Calculated properties

crystal & space group & case & functional & remark & result & expt. \\
\hline
AlIn$_2$P$_3$ & No. 156 & P-site As (next to 4 In), 1 in 12 & DFT (PBE) & - & lattice parameter a 4.116 Å; lattice constant c 10.10 Å; average distance from the dopant site to its 4 nearest neighbors 2.614 Å; relative variation of the volume per atom 0.938 % & - \\
Si$_2$CGe(11$\bar{2}$0) slab & No. 156 & 5.1 Å film & r2SCAN meta-GGA & - & D(E) averaged from about 0.2 eV below to about 0.2 eV above E$_F$ 0.358 states/eV per atom & - \\
rocksalt KF & - & neutral F monovacancy, 32-atom cell & DFT (PBE) & - & theoretical largest spacing between adjacent energy levels near the Fermi level 5.063 eV; theoretical E$_{LUMO}$ − E$_{HOMO}$ 0.297 eV & undoped KF (Fm-3m): optical gap 9.8 eV (lowest absorption peak) \\
GaSe & - & freestanding sheet & DFT (PBE) & - & lattice parameter a 3.814 Å; vertical height h between the lowest and highest atoms 4.812 Å & - \\
Zr(111) slab & No. 225 & 5.1 Å film & r2SCAN meta-GGA & - & workfunction 4.19 eV & Zr (P63/mmc): work function 4.12 eV (thermionic emission) \\
Ni2Ag3 & - & (100) film, about 8 Å thick, with Mg for the outermost Ag & DFT (PBEsol) & - & nearest-neighbor distance averaged over all atoms 2.560 Å; vertical height h between the lowest and highest atoms 6.178 Å; d$_{NN}$ between a substituted site and the rest of the film 2.497 Å & - \\
MoHfN$_2$(11$\bar{2}$0) slab & No. 187 & 5.9 Å film & r2SCAN meta-GGA & - & D(E) averaged from about 0.2 eV below to about 0.2 eV above E$_F$ 0.628 states/eV per atom & - \\
WNbSe$_3$Te & No. 156 & Nb-site In, 1 in 4 & rev-vdW-DF2 & doubtful: the average over energy may be far from the value at the Fermi level itself, and can even change the other way & D(E) averaged from about 0.4 eV below to about 0.4 eV above E$_F$ 0.343 states/eV per atom & - \\
Sc4AlInN6 & Cmmm & neutral N vacancy (site 1 of 4), 24-atom cell & HSE06 hybrid DFT & doubtful & total magnetic moment per cell 0.000 μB; maximum local spin moment 0.000 μB & - \\
SnCdPb$_4$Te$_6$ & No. 164 & Pb-site Sb (site 2 of 2), 1 in 12 & r2SCAN meta-GGA & doubtful: it includes the strain energy of another functional's geometry & substitution energy 1.51 eV & - \\
SnGaSrH & No. 156 & Sn-site P, 1 in 9 & HSE06 hybrid DFT & doubtful & total magnetic moment per cell 1 μB & - \\
AlSb(110) slab & No. 216 & 6.5 Å film & r2SCAN meta-GGA & doubtful: it includes the strain energy of another functional's geometry & specific surface energy 0.69 J/m² & - \\
Hf$_6$Se$_{10}$TeS & - & freestanding sheet & DFT (PBE) & - & EA 4.97 eV & - \\
CrCuS$_2$(11$\bar{2}$0) slab & No. 160 & 6.9 Å film & r2SCAN meta-GGA & - & ionization potential 5.16 eV & - \\
Ti$_3$Hf(100) slab & No. 44 & 6.0 Å film & PET-MAD-S 1.6 (machine-learned potential) & - & specific surface energy 2.09 J/m² & - \\
FeS & P4/nmm & sheet, 2 layers & PBE+D3(BJ) & doubtful & workfunction 4.82 eV & - \\
C(111) slab & No. 227 & 4.1 Å film, hydrogen-capped & rev-vdW-DF2 & - & surface formation energy with respect to the bulk and H$_2$ molecules -0.543 J/m² & - \\
Na$_4$KCl$_5$ & No. 12 & neutral Cl monovacancy (site 1 of 3), 30-atom cell & r2SCAN meta-GGA & - & total magnetic moment per cell 1 μB; maximum local spin moment 0.018 μB & - \\
K5NaMnCl8 & Immm & - & DFT (PBEsol) & doubtful & hole effective mass (harmonic mean over directions) 8.208 m0 & - \\
Ga$_4$Sb$_3$Bi & No. 115 & Ga-site Zn (next to 2 Bi and 2 Sb), 1 in 16 & DFT (PBE) & - & substitution energy 0.26 eV & - \\
GeSi$_3$O$_8$ & No. 10 & - & DFT (PBEsol) & - & lattice parameter a 4.250 Å; cell length b 2.731 Å; lattice constant c 8.525 Å; conventional-cell β 90.26 ° & - \\
NbTaPdSe$_6$ & No. 8 & freestanding sheet, 1 layer & DFT (PBE) & - & D(E) averaged from about 0.2 eV below to about 0.2 eV above E$_F$ 0.175 states/eV per atom & - \\
Ta3Ga2 & P4/mbm & - & revPBE & - & D(E) averaged from about 0.4 eV below to about 0.4 eV above E$_F$ 0.355 states/eV per atom & - \\
SnSi13 & Cm & neutral Sn-on-Si antisite (site 4 of 13), 42-atom cell & DFT (PBEsol) & - & average displacement of first-nearest-neighbor atoms away from the defect site 0.174 Å; largest host-atom relaxation distance 0.181 Å & - \\
beta-tin-type InSb & I-4m2 & - & DFT (PBE) & doubtful: it includes the strain energy of another functional's geometry & heat of formation 0.01 eV/atom & InSb (zincblende, F-43m): formation enthalpy -30.5 kJ/mol, or -0.158 eV/atom (300 K) \\
ZrGe$_2$SiO$_8$(010) slab & No. 65 & 9.6 Å film & DFT (PBE) & - & EA 4.88 eV & - \\
Ga$_4$Pt(110) slab & No. 68 & 10.1 Å film & DFT (PBEsol) & - & nearest-neighbor distance averaged over all atoms 2.501 Å; separation of the film's two opposite outermost atomic planes 7.894 Å; minimum distance between any two atoms 2.464 Å & - \\
ZnCl$_2$(110) slab & No. 122 & 7.8 Å film & PBE+D3 & - & ionization potential 7.66 eV & - \\
Hf2CN & Pmmn & (010) surface, 9.2 Å film & DFT (PBE) & - & nearest-neighbor distance averaged over all atoms 2.210 Å; separation of the film's two opposite outermost atomic planes 6.955 Å; minimum distance between any two atoms 2.110 Å & - \\
Cs & P63/mmc & (0001) surface, 4.4 Å film & DFT (PBE) & - & nearest-neighbor distance averaged over all atoms 5.552 Å; separation of the film's two opposite outermost atomic planes 0.000 Å; minimum distance between any two atoms 5.552 Å & - \\
CGe$_2$Si$_5$ & No. 160 & Ge-site As (site 2 of 2), 1 in 8 & DFT (PBE) & - & substitution energy 0.04 eV & - \\
ThCr2Si2-type Ir$_2$YSi$_2$(100) slab & - & 12.0 Å film & DFT-LDA & - & workfunction 4.61 eV & - \\